Calculated properties

According to r2SCAN+U, lanthanum cobalt oxide (LaCoO3) (C2/c) has a ΔE_f of -2.49 eV per atom. Experimentally, LaCoO3 (R-3c) has a formation enthalpy of -1232 kJ/mol (powder, 298.15 K, acid solution calorimetry).

At the DFT (r2SCAN) level, rubidium lithium cadmium fluoride (Rb3LiCd2F9) (P-3m1) shows a mean atoms-in-molecules (AIM) charge on Rb of 0.91 e, a mean atoms-in-molecules (AIM) charge on Li of 0.93 e, a mean atoms-in-molecules (AIM) charge on Cd of 1.56 e and a mean atoms-in-molecules (AIM) charge on F of -0.75 e.